Calculated properties

cubic titanium cobalt iridium phosphide (Ti4Co3IrP4) [P-43m] | DFT-HSE06 | calculated density 6.901 g/cm³ | average nearest-neighbour interatomic distance 2.353 Å | lattice parameter a 5.481 Å | P-site bond length averaged over the 10 nearest neighbours 2.594 Å
RuGaF6 [R-3] | HSE03 | magnetic moment per atom 0.12 μ_B/atom
rhombohedral tantalum disulfide [R-3m] | DFT (LDA) | cell volume per atom 18.5 Å^3/atom [measured: TaS2 (Fmm2): volume = 35.06 Å³/atom (diffraction)]
monoclinic Ca2Cu2Cr2TeS5 [Pm] | DFT (LDA) (remark: doubtful: the gap is so narrow that the bands may be crossed or inverted) | calculated band gap Eg 0.13 eV